Simulation summary

Within r²SCAN, the Zr2PtPdGa2 (11-20) surface (P-6m2) (6.7 Å film) is found to have a surface energy per unit area of 1.91 J/m².

Within PBEsol, a neutral vacancy on the P sublattice (site 3 of 4) in Ga3Al5P4As4 (R3m) (48-atom cell, from the pure elements) is found to have a formation energy of 3.48 eV.

Within r²SCAN, Ga2TeS5 (P1) is found to have a ΔEf of -0.46 eV per atom.

Within SCAN+rVV10, a Ba atom occupying a Sr lattice site in SrY2O4 (Cmcm) (1 in 4) (remark: doubtful: it includes the strain energy of another functional's geometry) is found to have a substitution energy E_sub of 0.43 eV.

WMo2Cr (P4/mmm) was studied in r²SCAN, where its cell parameter a equals 3.091 Å and its cell length c equals 6.169 Å.

A neutral vacancy on the La sublattice (next to 2 Pd and 1 Pt) in La8PtPd5 (I-4) (28-atom cell) was studied in PBEsol, where its N(E) within ~0.4 eV of EF equals 0.918 states/eV per atom.

Within PBEsol, a neutral vacancy on the Se sublattice (site 2 of 2) in CsAg3Se2 (C2/m) (36-atom cell) is found to have a calculated max. energy gap near EF of 0.582 eV and a calculated electronic gap between occupied and empty levels of 0.582 eV.

Within r²SCAN, EuRhAl4Ge2 (P4/mmm) is found to have a N(E) within ~0.4 eV of EF of 0.492 states/eV per atom, a spin polarisation of the electronic states near the Fermi level of 58.84 % and a maximum site-projected spin moment of 6.490 Bohr magnetons.

Within rev-vdW-DF2, Ga2AlInSe2S2 (Cm) is found to have a cell parameter a of 6.530 Å, a lattice parameter b of 3.774 Å, a cell length c of 15.92 Å, a volumetric mass density of 4.261 g/cc, a mean nearest-neighbour distance of 2.465 Å and an average distance from Se to its 3 nearest neighbors of 2.483 Å.

Within HSE06, Rh substituting for Cd in Cd2SnO4 (Pbam) (1 in 8) is found to have a calculated electronic gap between occupied and empty levels of 1.059 eV, a net magnetic moment of the simulation cell (spin only) of 3 Bohr magnetons and a maximum site-projected spin moment of 2.304 Bohr magnetons.

Within PBEsol+D3(BJ), CdHgZn2Te4 (Cm) (remark: doubtful: it includes the strain energy of another functional's geometry) is found to have a ΔEf of -0.11 eV per atom.

Within HSE06, the Ti3Nb2Al2 (10-11) surface (R-3m) (7.6 Å film) is found to have a calculated energy gap of 0.00 eV.

Within HSE06, Re substituting for Ti in corundum-type Ti2O3 (R-3c) (1 in 16) (remark: doubtful: it includes the strain energy of another functional's geometry) is found to have a substitution energy E_sub of 5.78 eV.

The (100) surface of YFe2BSi (I4mm) (5.6 Å film) was studied in r²SCAN, where its electron work function equals 3.88 eV.

Within TM, the Ca6PdAu5 (010) surface (Cmmm) (7.5 Å film) (remark: doubtful: it includes the strain energy of another functional's geometry) is found to have a surface energy per unit area of 0.81 J/m².

Within TM, HfPd3 (R-3m) (remark: doubtful: it includes the strain energy of another functional's geometry) is found to have a ΔEf of -0.85 eV per atom. Measurements on HfPd3 (P63/mmc) find a formation enthalpy of -354 kJ/mol.

Neutral antisite Zn on the Mg sublattice in MgIrZn (C2/m) (36-atom cell, from the pure elements) was studied in PBEsol, where its formation energy equals 0.80 eV.

A neutral vacancy on the La sublattice in RbLaS2 (R-3m) (28-atom cell) was studied in r²SCAN, where its mean outward relaxation of the nearest neighbours around the defect equals 0.186 Å and its largest atomic shift in the host crystal equals 0.194 Å.

Within HISS+SOC, the YHfP2 (11-20) surface (R-3m) (3.8 Å film) (remark: doubtful: it includes the strain energy of another functional's geometry) is found to have a surface energy per unit area of 1.46 J/m².

The (001) surface of Cs3AuGe4 (Pmmn) (12.2 Å film) was studied in r2SCAN+D3(BJ)-ATM, where its VBM depth below vacuum equals 2.95 eV.

Within mBEEF, the MnB4 (010) surface (Pnnm) (10.7 Å film) (remark: doubtful) is found to have a N(E) within ~0.2 eV of EF of 0.173 states/eV per atom and a spin polarisation of the electronic states near the Fermi level of 8.53 %.

Rh2Ag3AuZn6 (I4mm) was studied in PBEsol, where its ΔEf equals -0.23 eV per atom.

Cl substituting for O (5-fold site) in perovskite YTiO3 (Pnma) (1 in 24) was studied in HISS, where its calculated max. energy gap near EF equals 1.573 eV, its calculated electronic gap between occupied and empty levels equals 1.212 eV, its net magnetic moment of the simulation cell (spin only) equals 9 Bohr magnetons and its maximum site-projected spin moment equals 1.182 Bohr magnetons. As measured, undoped YTiO3 (Pnma) has a band gap of 1.0 eV (Mott gap, approximate).

Within r²SCAN, YSc2CBi (P2/m) is found to have a cell parameter a of 4.594 Å, a lattice parameter b of 4.595 Å and a cell length c of 4.903 Å.

the Nb5Ir4Pd (110) surface (P4/mmm) (8.0 Å film) was studied in HSE06, where its electron work function equals 4.27 eV.

Ag9Cu (P2/m) was studied in r2SCAN+SOC, where its N(E) within ~0.4 eV of EF equals 0.245 states/eV per atom.

A Sn atom occupying a Ge lattice site (9-fold site) in Ta4Pt5Ge5 (P1) (1 in 10) was studied in PBEsol (remark: doubtful: it relaxed to a cell whose proportions differ from the given one's by over 8%), where its substitution energy E_sub equals 0.08 eV.

A neutral vacancy on the Se sublattice (site 2 of 5) in In7GaSe5S3 (P3m1) (48-atom cell, from the pure elements) was studied in HSE06+D3(BJ) (remark: doubtful: it includes the strain energy of another functional's geometry), where its formation energy equals 2.62 eV.

the CsTiSeS2 (110) surface (P-1) (3.4 Å film) was studied in PBEsol, where its surface energy per unit area equals 0.64 J/m².

the RbIn4I5 (100) surface (I4/m) (10.9 Å film) was studied in LDA, where its calculated energy gap equals 1.74 eV.

Within r²SCAN, Ti2CoIr3 (Pmn21) is found to have a N(E) within ~0.4 eV of EF of 0.702 states/eV per atom.

Within HSEsol, the Cd3Hg2S3Se2 (100) surface (C2) (4.7 Å film) (remark: doubtful: it includes the strain energy of another functional's geometry) is found to have a surface energy per unit area of 0.42 J/m².